- Fe2As2O7 (P21/c): PBEsol volume per atom 12.2 Å³/atom
- Hg7In (Fm-3m): HSE06 volume per atom 27.3 Å³/atom
- Nb5WCo4 (P4/mmm): r2SCAN volume per atom 14.6 Å³/atom
- SrCoPdO6 (P-31m): PBEsol volume per atom 12.9 Å³/atom
- Rb2CuCl3 (I4/mmm): SCAN volume per atom 29.4 Å³/atom
- Li3O4U (I4/mmm): r2SCAN volume per atom 10.4 Å³/atom
- Fe2MnNi2Pt (P4mm), (001) plane strained biaxially by -1%: MACE-MPA-0 (machine-learned potential) volume per atom 12.6 Å³/atom
- CrNaSe2 (P-3m1), at a pressure of 4.5 GPa: r2SCAN volume per atom 19.4 Å³/atom; vs experiment: CrNaSe2 (R-3m) at ambient pressure: volume 20.34 Å³/atom (4 K, diffraction)
- In2Al5As4Sb3 (R3m), +0.75% uniaxial strain along [0001]: PBEsol volume per atom 27.1 Å³/atom
- Pt5Zn3 (Cmmm): r2SCAN volume per atom 14.6 Å³/atom
- CdLaPS (R-3m): SevenNet-0 (machine-learned potential) volume per atom 25.0 Å³/atom
- Ba2InSbP (P21/m), at 2 GPa: PBEsol volume per atom 32.2 Å³/atom
- CGe3Sn6 (R3m): PBEsol volume per atom 27.2 Å³/atom
- BaCdNaSb (F-43m): r2SCAN volume per atom 32.9 Å³/atom
- Lu4CS3 (Cmmm): SevenNet-0 (machine-learned potential) volume per atom 18.7 Å³/atom
- C10H6Te2 (P-1): rVV10 volume per atom 12.6 Å³/atom; vs experiment: volume 13.11 Å³/atom (298 K, diffraction)
- Hf2S6Ti (P-31m): optPBE-vdW volume per atom 22.1 Å³/atom
- A-type Y2O3 (P-3m1): PET-OMat-S (machine-learned potential) volume per atom 13.7 Å³/atom; vs experiment: Y2O3 (Ia-3): volume 14.91 Å³/atom (diffraction)
- Mo2Ta (Fd-3m): r2SCAN volume per atom 16.9 Å³/atom
- HfO5PbSi (C2/c): HSE06 volume per atom 13.6 Å³/atom
- Ba2Mg2Sb3 (C2/m), [001] axis strained uniaxially by +1%: r2SCAN volume per atom 34.8 Å³/atom
- Ba2HfSe4 (P21/m): HSE06 volume per atom 33.8 Å³/atom
- Co2Cu3Ni6Ru4 (C2/m), [010] axis strained uniaxially by -1.5%: HSE12 (remark: doubtful) volume per atom 12.5 Å³/atom
- Ga2In2MgSr (P-3m1): r2SCAN volume per atom 24.4 Å³/atom